Simulation summary

| compound | symmetry | system | functional | remark | result | lab value |
|---|---|---|---|---|---|---|
| LaPt2Si | No. 166 | -1% strain applied along the [11-20] axis | PBEsol | - | V/N 19.8 Å3/atom | - |
| Cs2InScBr6 | Fm-3m | - | PBEsol | - | V/N 37.0 Å3/atom | - |
| SrLa2P2Cl2 | Cc | - | PBE | - | E_f -1.87 eV atom⁻¹ | - |
| Sc2AlN3 | No. 71 | - | r2SCAN | - | theoretical Eg^dir 2.039 eV | - |
| Ni3S2 | R32 | +3% biaxial strain in the (0001) plane | PBE | - | minimum optical phonon frequency ω_min at the Γ point (imaginary modes negative) 157.3 cm-1 | - |
| In2GaAlO6 | No. 187 | under 9 GPa | PBE | - | theoretical band gap Eg 1.96 eV | - |
| Mn2CoNiP2 | P21/m | - | SevenNet-0 (machine-learned potential) | - | V/N 11.3 Å3/atom | - |
| AgGaSSe | - | two-dimensional (2D) nanosheet, lattice fixed to that of InGaSSe | PBE | - | D(E) averaged from about 0.2 eV below to about 0.2 eV above EF 0.625 states/eV per atom | - |
| 2H-AgGaO2 | - | - | PBEsol | - | total energy with respect to the I-42d structure -125.5 meV/atom | - |
| Ta3NbO10 | No. 38 | (001) biaxial strain, ε = -2.4% | PBE | doubtful | hole effective mass (harmonic mean over directions) 2.638 m₀ | - |
| WZ AlAs | - | - | CHGNet 0.3.0 (machine-learned potential) | - | minimum optical phonon frequency ω_min at the Γ point (imaginary modes negative) 51.40 cm-1 | - |
| NbP | No. 109 | - | PBEsol | - | lattice parameter a 3.319 angstrom; c lattice constant 11.28 angstrom; ρ_calc 6.618 g/cm^3; avg. NN distance rNN 2.518 angstrom; shortest P–neighbor distance in the first coordination shell 2.518 angstrom; longest P bond length in the first coordination shell 2.524 angstrom | a = 3.331, c = 11.365 Å, density 6.5 g/cm³ (tetragonal, 298 K) |
| Ga2PAs | No. 8 | ε = +3% along [100], all other strain components zero | GFN1-xTB (tight binding) | - | E_strained − E_unstrained 7.134 meV/atom; uniaxial tensile stress (negative in compression) 3.188 GPa | - |
| GaS | No. 187 | - | revPBE+D3 | - | V/N 22.0 Å3/atom | GaS (P63/mmc): volume 21.57 Å³/atom (diffraction) |
| CoFe | R-3m | - | PBEsol | - | mean carrier speed at the Fermi energy 2.712 10⁵ m/s; maximum site-projected spin moment 2.358 μB | Fe0.5Co0.5 (B2, Pm-3m): ordered moment 3 μB (for Fe, ordered alloy, approximate value, polarised neutron diffraction) |
| Pb2In2O5 | No. 46 | - | RPBE | - | conduction-band effective mass 0.43 m₀ | - |
| CsHClF | No. 46 | (010) biaxial strain, ε = -0.5% | PBEsol | - | longest F bond length in the first coordination shell 1.030 angstrom | - |
| K6CdTe4 | No. 186 | - | PET-MAD-S 1.6 (machine-learned potential) | - | E_f -1.20 eV atom⁻¹ | - |
| VMo3S8 | No. 187 | - | PBE+D3(BJ) | doubtful | ρ_calc 4.841 g/cm^3; avg. NN distance rNN 2.384 angstrom; lattice parameter a 3.146 angstrom; c lattice constant 23.83 angstrom; ⟨dNN⟩ (V site, 6-fold coordination) 2.342 angstrom | - |
| Bi3Sb3Te4Se2 | No. 156 | - | PBE | doubtful: the gap is so narrow that the bands may be inverted | hole effective mass (harmonic mean over directions) 0.092 m₀ | - |
| Ge4Si3C | No. 156 | - | r2SCAN | doubtful: it includes the strain energy of another functional's geometry | E_f 0.34 eV atom⁻¹ | - |
| Ge5Si3 | No. 156 | under 6 GPa | PET-MAD-S 1.6 (machine-learned potential) | - | minimum optical phonon frequency ω_min at the Γ point (imaginary modes negative) 53.22 cm-1 | - |
| Ba3TaTi2O9 | No. 123 | +2% strain applied along the [110] axis | PBE | doubtful | maximum site-projected spin moment 0.236 μB | - |
| Ba2SnPbO6 | No. 123 | - | MACE-MPA-0 (machine-learned potential) | - | incompressibility 113 GPa | - |